First-principles data

Mo$_3$Ag [#10], uniaxially strained by +3% along [100]; DFT (PBE); DOS within ~0.2 eV of E$_F$ 0.741 states/eV per atom
AuAgGa$_2$ [#225], at a pressure of 6 GPa; PBEsol+D3(BJ); DOS within ~0.2 eV of E$_F$ 0.384 states/eV per atom; ⟨v$_F$⟩ 10.04 10⁵ m/s
Na$_4$TiP$_2$O$_9$ [#67], uniaxially strained by +1% along [001]; PET-OMAD-S (machine-learned potential); volume per atom 13.1 Å^3/atom
ordered GaP$_{0.5}$As$_{0.5}$ [#26]; DFT (PBE); d$_{max}$ from Ga to its first coordination shell 2.486 Å
BaCaV$_2$O$_6$ [#63]; PBE+U; ΔH$_f$ -2.86 eV atom⁻¹
GeTi$_3$O$_8$ [#149], uniaxial strain ∥ [0001]: -4.5%, transverse dimensions constant; DFT (PBEsol); average nearest-neighbor distance ⟨d$_{NN}$⟩ 1.765 Å; min. Ge–1NN distance 1.725 Å; d$_{max}$ from Ge to its first coordination shell 1.741 Å
ordered Cd$_{0.2}$Hg$_{0.8}$Se [#160]; r²SCAN0; calculated bandgap 0.93 eV
zirconium disulfide (ZrS$_2$) [#141]; DFT (PBE); ΔH$_f$ -1.45 eV atom⁻¹; vs experimental value: ZrS2 (α, P-3m1): formation enthalpy = -577.39 kJ/mol (298 K)
L10 CoNi [P4/mmm], at 15 GPa; DFT (PBEsol); magnetic moment 1.15 μ_B/atom; vs experimental value: CoNi (Fm-3m) at ambient pressure: saturation moment per atom = 1.2 μB (extrapolated to 0 K and infinite field, magnetic induction)
CdHgZn3S5 [R3m], +0.8% biaxial strain in the (0001) plane; r2SCAN meta-GGA; electron band mass 0.16 m_e
SnMoO5 [Pm]; DFT (PBE); electron band mass 0.50 m_e
LaTaN$_2$O [#69], uniaxially strained by -2% along [010]; PET-MAD-S 1.6 (machine-learned potential); volume per atom 12.9 Å^3/atom
ZrTaPtZn [#99]; DFT (PBEsol); volume per atom 17.0 Å^3/atom
ordered Ta$_{0.75}$Nb$_{0.25}$Ru [#139], at a pressure of 4 GPa; DFT (PBE); calculated bandgap 0.00 eV
ordered Ge$_{0.2}$Si$_{0.8}$C [#160]; DFT-LDA (remark: doubtful: it includes the strain energy of another functional's geometry); ΔH$_f$ 0.55 eV atom⁻¹
MgZnPI [P3m1]; PBE+D3; calculated lowest direct bandgap 0.962 eV
BeBrCl [#55], uniaxial strain ∥ [001]: -3%, transverse dimensions constant; PBE+D3(BJ); directionally averaged hole effective mass (harmonic mean) 2.277 m_e; strain energy E$_s$ 4.153 meV atom⁻¹; tension-positive uniaxial stress -1.703 GPa
half-Heusler YNiBi; DFT (PBEsol) (remark: without LO-TO splitting); highest-frequency Γ mode without LO–TO splitting 185 cm-1
HfZrC$_2$O$_8$ [#119], at a pressure of 3 GPa; HSE06@PBE; calculated lowest direct bandgap 7.000 eV
In4Se3S [P3m1], -1.2% biaxial strain in the (0001) plane; PBE+D3(BJ); unit-cell edge length a 3.951 Å; unit-cell edge length c 16.63 Å; volumetric mass density 5.378 g/cm3; average nearest-neighbor distance ⟨d$_{NN}$⟩ 2.619 Å; min. Se–1NN distance 2.640 Å; d$_{max}$ from Se to its first coordination shell 2.643 Å
GeSiO4 [Pmmm]; DFT (PBEsol); unit-cell edge length a 2.779 Å; unit-cell edge length b 6.088 Å; unit-cell edge length c 6.103 Å; volumetric mass density 5.299 g/cm3; average nearest-neighbor distance ⟨d$_{NN}$⟩ 1.814 Å
Li$_2$AuTl [#216]; SCAN; volume per atom 17.2 Å^3/atom; vs experimental value: volume = 17.56 Å³/atom (diffraction)
MnNiP [#189], (0001) plane strained biaxially by -1.6%; PET-OMat-S (machine-learned potential); volume per atom 11.2 Å^3/atom
CoAuCu [#156], at a pressure of 7.5 GPa; DFT (PBE); magnetic moment 0.00 μ_B/atom
t-zirconia, uniaxially strained by +2% along [110]; GLLB-SC (remark: doubtful); directionally averaged hole effective mass (harmonic mean) 1.499 m_e
BaAuTeF [#129]; DFT (PBEsol); directionally averaged hole effective mass (harmonic mean) 0.364 m_e
Ta4Co7Ag [C2/m]; PET-OMat-S (machine-learned potential); minimum optical phonon frequency ω$_{min}$ at the Γ point (imaginary modes negative) -69.20 cm-1
Ge₅SSeTe₃ [Cm]; PET-OMat-S (machine-learned potential); volume per atom 26.1 Å^3/atom
MgMn$_6$Sn$_6$ [#191], AFM, alternating (0001) planes; DFT (PBE); volume per atom 17.8 Å^3/atom
PdCoSe$_2$ [#166], (0001)-plane biaxial strain: +2.4%, cell clamped out of plane; DFT (PBE); DOS within ~0.2 eV of E$_F$ 0.955 states/eV per atom; ⟨v$_F$⟩ 2.316 10⁵ m/s; strain energy E$_s$ 9.380 meV atom⁻¹; average in-plane stress (tensile positive) 3.193 GPa
PbHgS2 [R3m]; revPBE+D3(BJ); calculated lowest direct bandgap 1.175 eV
CdHg$_2$ZnTe$_4$ [#25], uniaxially strained by -2.4% along [001]; r2SCAN meta-GGA; calculated bandgap 0.40 eV